Simulation summary

Task: estimate the PBEsol result for GeSi2N4 in No. 9 (-2.25% biaxial strain in the (001) plane).
Answer: volume 10 Å³/atom

Q: What does PET-OMat-S (machine-learned potential) give for ScAlBN3 in No. 156?
A: The volume is 10 Å³/atom.

Q: What does PET-OMAD-S (machine-learned potential) give for GaAl2SbAs2 in No. 156?
A: The volume is 25 Å³/atom.

Task: estimate the PBEsol result for iron(II,III) oxide (Fe3O4) in No. 109.
Answer: volume 10 Å³/atom
Experimentally, Fe3O4 (Fd-3m) has a volume of 10.58 Å³/atom (diffraction).

Task: estimate the GFN1-xTB (tight binding) result for SnSi5C6 in No. 156 (at 3 GPa).
Answer: volume 11 Å³/atom

Task: estimate the PBEsol result for InGaN2 in No. 115.
Answer: volume 13 Å³/atom

Task: estimate the PBE result for Zn3InGaO6 in R3m (+2% uniaxial strain along [0001]).
Answer: volume 12 Å³/atom

Q: What does PBEsol give for normal spinel copper(II) gallate (remark: not the ground state)?
A: The volume is 10 Å³/atom.

Q: What does PBEsol give for wurtzite indium nitride in No. 186?
A: The volume is 15 Å³/atom.
Experiment gives it a volume of 15.39 Å³/atom (diffraction).

Task: estimate the rigid-ion Morse (force field) result for BaSrZr2O6 in Amm2 (-1.2% uniaxial strain along [001]) (remark: doubtful).
Answer: volume 15 Å³/atom

Task: estimate the PET-OMAD-S (machine-learned potential) result for SnSi2 in No. 191 (remark: doubtful: it relaxed to a cell whose proportions differ from the given one's by over 8%).
Answer: volume 19 Å³/atom

Task: estimate the PET-OMat-S (machine-learned potential) result for wurtzite indium phosphide.
Answer: volume 26 Å³/atom
Measurements on InP (F-43m) find a volume of 25.03 Å³/atom (diffraction).